compound & space group & system & method & remark & average volume per atom [Å³ per atom] & expt. \\
\hline
monoclinic HfTi$_3$O$_8$ & Cm & +1.2% biaxial strain in the (010) plane & PBEsol & - & 13 & - \\
rhombohedral S1 Sb2 Se1 Te1 & R3m & (0001) in-plane biaxial strain of -0.75% & PBE+D3 & - & 28 & - \\
Ti3Co3SnSi2 & P-62m & - & optB86b-vdW & - & 14 & - \\
monoclinic MnVNP & Cc & - & LDA & - & 11 & - \\
rhombohedral Mo$_4$TiN$_5$ & R-3m & - & SevenNet-l3i5 (machine-learned potential) & - & 10 & - \\
orthorhombic BeBrCl & Pbam & -1% uniaxial strain along [001] & PBE+D3(BJ) & - & 24 & - \\
monoclinic Ti$_3$SnO$_8$ & C2/m & -1.2% biaxial strain in the (001) plane & rigid-ion Morse (force field) & - & 11 & - \\
orthorhombic In$_2$GaP$_2$As & Imm2 & +0.75% biaxial strain in the (001) plane & WC & - & 25 & - \\
BaCaZr2O6 & Amm2 & - & PBE & - & 15 & - \\
hcp Au & - & - & PBE & - & 18 & volume = 17.77 Å³/atom (diffraction) \\
tetragonal Hf$_2$GeSiO$_8$ & I-4 & -2.4% biaxial strain in the (110) plane & PBEsol & - & 10 & - \\
PbSiS₄ & I4̄, No. 82 & - & PBEsol & - & 25 & - \\
monoclinic MgV$_2$C$_4$O$_{12}$ & C2 & - & PBE+U & - & 11 & - \\
trigonal WSiC$_2$ & P3m1 & P3m1 order with 38% unlike pairs & PBEsol & - & 12 & - \\
orthorhombic Ba$_3$MnP$_3$ & Cmce & - & PBE & - & 30 & - \\
tetragonal NaAs & P4/mmm & - & PBE & - & 21 & - \\
t-Te & - & - & r2SCAN & doubtful: it relaxed to a cell whose proportions differ from the given one's by over 8% & 36 & volume = 33.99 Å³/atom (diffraction) \\
trigonal Ti$_3$Mo$_3$C$_4$Si$_2$ & P3m1 & - & PBEsol & - & 12 & - \\
hexagonal Ni$_2$OS & P-6m2 & at 10 GPa & MACE-MPA-0 (machine-learned potential) & - & 11 & - \\
TaCoAl2 & I4/mmm & - & PBEsol & not the ground state & 14 & - \\
monoclinic WMo$_3$S$_6$Se$_2$ & Cm & at 6 GPa & LDA & - & 16 & - \\
monoclinic MgI$_2$O$_6$ & P2$_1$ & - & PBE & - & 16 & - \\
HfNiSb & Pnma & - & PBE & - & 18 & - \\
monoclinic HfTi$_2$VO$_8$ & Cm & -1.5% biaxial strain in the (001) plane & SevenNet-0+D3(BJ) (machine-learned potential) & - & 12 & - \\
orthorhombic Ca$_2$PbSnO$_6$ & Pmm2 & - & PBE & - & 16 & - \\
rhombohedral VBGe$_2$ & R3m & - & PBEsol & - & 14 & - \\
monoclinic As$_2$SeTe$_2$ & C2/m & - & PBE+D3(BJ) & - & 26 & - \\
orthorhombic Sc$_2$YAl$_3$O$_9$ & Cmmm & - & PBE & - & 10 & - \\
trigonal Sn$_2$CdTe$_3$ & P-3m1 & - & PET-MAD-S 1.6 (machine-learned potential) & - & 31 & - \\
trigonal InGaP$_2$ & P3m1 & - & PW91 & - & 24 & - \\
orthorhombic Pd$_3$CuSn$_2$ & Immm & - & r2SCAN & - & 17 & - \\
HfZrSi2O8 & I-4m2 & - & SevenNet-0+D3(BJ) (machine-learned potential) & - & 11 & - \\